Task: estimate the r²SCAN+rVV10 result for NiAs-type chromium monoantimonide.
Answer: calculated energy gap 0.00 eV
Experiment gives CrSb (P63/mmc) a band gap of 0 eV (a metal, no gap).